| crystal | space group | case | theory | result | experimental value |
|---|---|---|---|---|---|
| GeSi4 | R3m | +2% axial strain in the [0001] direction | Tersoff (force field) | volume 20.8 Å³/atom | - |
| BaSrTi2O6 | P4/mmm | - | DFT (PBE) | volume 12.6 Å³/atom | - |
| SnSi5C6 | P3m1 | +2.25% (0001) biaxial strain, out-of-plane dimension fixed | PW91 | calculated smallest direct gap 2.546 eV | - |
| CoTi5Sb2 | I4/mcm | -3% biaxial strain parallel to (100) | DFT (PBE) | lattice constant c 4.915 Å; density 6.691 g/cm³; mean distance to the nearest neighbour 2.569 Å; shortest distance from Co to its first shell of neighbours 2.457 Å; longest distance from Co to its first shell of neighbours 2.559 Å; strain normal to the (100) plane 2.657 % | - |
| In3P2As | P3m1 | - | SevenNet-l3i5 (machine-learned potential) | shear modulus (Hill average) 29.19 GPa; Young's modulus (Hill average) 74.41 GPa; elastic constant C11 96.49 GPa; elastic constant C12 36.33 GPa; elastic constant C13 31.64 GPa; elastic constant C33 103.2 GPa | - |
| Cd5S4Se | R3m | - | LAK | hole mass (harmonic mean over directions) 0.464 m_e | - |
| Bi5Hf3La | P-62m | at a pressure of 3 GPa | RPBE | density of states within about 0.2 eV of the Fermi level 0.490 states/eV per atom | - |
| B2 AuMg | Pm-3m | - | PW91 | density of states within about 0.2 eV of the Fermi level 0.289 states/eV per atom; mean Fermi velocity 13.37 10⁵ m/s; shear modulus (Hill average) 29.64 GPa; Young's modulus (Hill average) 79.42 GPa; elastic constant C11 101.5 GPa; elastic constant C12 73.33 GPa | - |
| cubic BaSnO3 | Pm-3m | started as R3m | DFT (PBEsol) | density 7.141 g/cm³; mean distance to the nearest neighbour 2.239 Å; lattice constant a 4.135 Å; shortest distance from Sn to another atom 2.068 Å | density = 7.238 g/cm³, a = 4.108 Å (cubic perovskite) |
| Ru3MoNb2Si3 | Amm2 | - | r2SCAN+rVV10 | density of states within about 0.2 eV of the Fermi level 0.657 states/eV per atom | - |
| In2CO | P3m1 | - | DFT (PBE) | density of states at the Fermi level 0.193 states/eV per atom; mean Fermi velocity 4.329 10⁵ m/s | - |
| Pb3C2Ge | P3m1 | - | MACE-MPA-0 (machine-learned potential) | energy of formation 1.11 eV/atom | - |
| FeCa2I6 | Fm-3m | - | DFT-LDA | density 5.402 g/cm³; mean distance to the nearest neighbour 2.770 Å; lattice constant a 10.33 Å; mean distance from the Ca site to its 12 nearest neighbours 3.654 Å | - |
| SnZrSe4 | - | two-dimensional structure, constrained to the ZrSnS4 lattice | revPBE | calculated band gap 0.00 eV | - |
| NiPdGeSi | Pmn21 | +0.5% biaxial strain parallel to (100) | DFT (PBE) | density of states within about 0.2 eV of the Fermi level 0.324 states/eV per atom; energy relative to the unstrained cell 0.223 meV/atom; mean in-plane stress, positive in tension 0.446 GPa | - |
| GeSi3C4 | Cm | - | GFN1-xTB (tight binding) | mean electron mass 0.49 m_e | - |
| Hg6SSe2Te3 | P3m1 | +5.4% shear strain between [0001] and [1-100] | PET-OMat-S (machine-learned potential) | energy relative to the unstrained cell 3.527 meV/atom; shear stress 0.618 GPa | - |
| cubic ScN | - | -0.8% axial strain in the [110] direction | WC | density of states within about 0.2 eV of the Fermi level 0.029 states/eV per atom | - |
| Sc3InN4 | C2/m | C2/m order with 46% unlike pairs | DFT (PBEsol) | density 5.511 g/cm³; mean distance to the nearest neighbour 2.229 Å; lattice constant a 11.08 Å; lattice constant b 6.370 Å; lattice constant c 5.539 Å; β of the conventional cell 109.5 ° | - |
| NiO | R-3m | - | DFT-LDA | bulk modulus 253 GPa | bulk modulus = 203 GPa (powder, synchrotron x-ray diffraction to 8 GPa) |
| CaF2 | P42/mnm | - | DFT (PBE) | volume 16.4 Å³/atom | CaF2 (Fm-3m): volume = 13.50 Å³/atom (100 K, diffraction) |
| Co4WTa | P-3m1 | - | DFT (PBE) | largest spin moment on one atom 0.000 μB | - |
| Pt3S3Te2Se | - | two-dimensional structure, in-plane εxx = εyy = +1% | PET-OMAD-S (machine-learned potential) | energy relative to the unstrained cell 1.723 meV/atom; mean in-plane stress, positive in tension 0.687 N/m | - |
| Cu4Zn4AsP3 | P-43m | - | DFT (PBE) | energy of formation -0.06 eV/atom | - |